Computed values

3R-indium zinc sulfide, neutral antisite Zn on the In sublattice (Zn_In) (4-fold site), pure-element reservoirs, 28-atom supercell
functional: PBEsol+D3
remark: doubtful: it includes the strain energy of another functional's geometry
formation energy: 0.03 eV

ordered GeS0.5Se0.5 in Pmc21, no. 26, isolated sheet, 3 ML
functional: optB86b-vdW
remark: doubtful
ionization energy: 4.68 eV
measured: GeS0.5Se0.5 (alloy, Pnma): ionisation energy 5.6 eV (XPS)

ordered TlInI0.25Cl0.75Br in I4mm, no. 107
functional: MACE-MPA-0 (machine-learned potential)
volume: 34.2 Å³/atom

In3P2As(11-20) slab in P3m1, no. 156, 6.2 Å slab
functional: MACE-MPA-0+D3(BJ) (machine-learned potential)
surface energy: 0.73 J/m2

magnesium gallium oxide (MgGa2O4) in I41/amd, no. 141, Ge dopant on a Ga site (Ge_Ga), 1 of 8 replaced
functional: PBE
lattice constant a: 6.013 Å
lattice constant c: 8.508 Å
mean distance from the doped site to its 6 nearest neighbours: 2.039 Å
change in volume per atom: 1.712 %

LaRhGe3 in I4mm, (100) surface, 4.5 Å film
functional: PBE
mean distance to the nearest neighbour: 2.630 Å
distance between the film's outermost nuclei: 2.662 Å
shortest distance between two atoms: 2.477 Å

InBi in P63/mmc, (10-10) surface, 14.4 Å film
functional: PBE+D3(BJ)
remark: doubtful: it includes the strain energy of another functional's geometry
surface energy: 0.49 J/m2

MgMnGe in P4/nmm
functional: PBE
calculated band gap: 0.00 eV

NbC in P63/mmc, neutral Nb vacancy, 36-atom cell, Nb-rich
functional: SevenNet-0 (machine-learned potential)
formation energy: 3.86 eV

ordered Si0.5Ge0.375Sn0.125 in P3m1, no. 156, Al dopant on a Si site (Al_Si) (next to 4 Si), 6.25% Al-doped
functional: rev-vdW-DF2
density of states within about 0.4 eV of the Fermi level: 0.096 states/eV per atom

tetragonal germanium oxide(001) slab, 7.2 Å slab
functional: revTPSS
remark: doubtful: it includes the strain energy of another functional's geometry
surface energy: 2.25 J/m2

ordered HfTe1.75Se0.25, isolated sheet
functional: LDA
work function: 5.03 eV

trigonal Te in P3221, Bi substituting for Te, 1 in 27
functional: AM05
calculated gap between filled and empty levels: 0.000 eV

ordered Mg0.2Zn0.8S(11-20) slab in R3m, no. 160, 3.9 Å slab
functional: PBE
surface energy: 0.33 J/m2

ordered Sn0.6Ge0.4(100) slab in P4/mbm, no. 127, 8.0 Å slab
functional: PBE
surface energy: 0.35 J/m2

MoBaAsPO8 in Cm, no. 8
functional: PBE
largest spin moment on one atom: 1.010 μB

beta-indium(II) selenide, isolated sheet, layer count 1
functional: rVV10
ionization energy: 6.08 eV

LaAu in Pm-3m, (110) surface, 15.8 Å film
functional: PBEsol
mean distance to the nearest neighbour: 3.078 Å
distance between the film's outermost nuclei: 13.34 Å
shortest distance between two atoms: 3.037 Å

ordered Ge1.5SnSi0.5N4 in Pm, no. 6
functional: PBE
mean electron effective mass: 0.21 m_e

ordered Zr0.5Ti0.5O2(010) slab in Pc, no. 7, 5.0 Å slab
functional: PBEsol
surface energy: 0.83 J/m2

ordered Sc0.5In0.5N in R-3m, no. 166, neutral Sc vacancy (V_Sc), calculated in a cell of 32 atoms
functional: PBE
mean outward shift of the defect site's first shell of neighbours: 0.141 Å
largest shift of a host atom: 0.142 Å

SnSi5C6(10-10) slab in P31m, no. 157, 14.3 Å slab
functional: PBE
calculated smallest direct gap: 2.094 eV

MgTe, (10-10) film, about 12 Å thick
functional: PBE+D3(BJ)
calculated smallest direct gap: 2.429 eV

ordered Ge0.5Si0.5O2 in P-421m, no. 113, Sb dopant on a Ge site (Sb_Ge), 1 of 4 replaced
functional: LDA
calculated widest gap near the Fermi level: 1.959 eV
calculated gap between filled and empty levels: 0.000 eV

ScBi2SbTe6 in Cm, neutral Bi-on-Te antisite (site 1 of 6), 30-atom cell, from the pure elements
functional: PBE+D3(BJ)
remark: doubtful
formation energy: 0.92 eV

Fe2Ni3 in C2/m
functional: LDA
remark: doubtful
spin polarisation near the Fermi level: -30.84 %

GeSi2N4 in P21/m, neutral Ge-on-Si antisite (site 1 of 2), 28-atom cell
functional: PBEsol
calculated widest gap near the Fermi level: 3.475 eV
calculated gap between filled and empty levels: 3.475 eV

CrGeTe2(001) slab in Pnnm, no. 58, 8.1 Å slab
functional: PBE
density of states within about 0.2 eV of the Fermi level: 0.272 states/eV per atom
spin polarisation near the Fermi level: 98.87 %
largest spin moment on one atom: 3.591 μB

vacancy-ordered double perovskite K2PtBr6 in Fm-3m, (111) surface, 18.3 Å film
functional: PW91
calculated smallest direct gap: 1.231 eV

tetragonal germanium disulphide(110) slab in I-42d, no. 122, 7.9 Å slab
functional: PBEsol
electron affinity: 4.68 eV

rhombohedral molybdenum(IV) sulfide, isolated sheet, 4 ML
functional: HSE06@PBE
remark: doubtful
electron affinity: 4.07 eV
measured: MoS2 (P63/mmc): electron affinity 4 eV

boron nitride (BN) in Fmm2, no. 42, isolated sheet, 2 ML
functional: rev-vdW-DF2
ionization energy: 5.92 eV